Crystal  Symmetry  System  Theory  Remark  Result  experimental value
YNbSi  P4/nmm  -  r²SCAN  -  shear modulus G 55 GPa; elastic modulus 141 GPa  -
Rh3CrFe4Zn4O16  C2/m, no. 12  -  HSE06  -  theoretical band gap E_g 2.4 eV  -
SmCo9Si4  I4/mcm  -  r²SCAN  4f moments left out  net spin moment 0.7 μB/atom  saturation moment per atom = 0.1085 μB (2 K, magnetisation at 6 T)
Al3ReTh2 (10-10)  P6_3/mmc, no. 194  -  r2SCAN+rVV10  -  specific surface energy 1.6 J/m^2  -
6H-SrIrO3  C2/c  (11-1) surface  r²SCAN  -  specific surface energy 1.1 J/m^2  -
V7RhSr16O32  P4/mmm, no. 123  -  r2SCAN+U  -  mass density 5.30 g cm⁻³; E_hull (compound itself excluded from the hull) 50 meV atom⁻¹  -
Sc2YO4  Cmcm, no. 63  -  r2SCAN+rVV10  -  mass density 4.90 g cm⁻³; E_hull (compound itself excluded from the hull) 16 meV atom⁻¹; cohesive energy 7.17 eV per atom; electronic density of states at the Fermi level N(E_F) 0.14 per eV per atom  -
MnTi2O4  I41/a  -  r2SCAN+U+rVV10  -  volume per atom 12 A^3/atom  -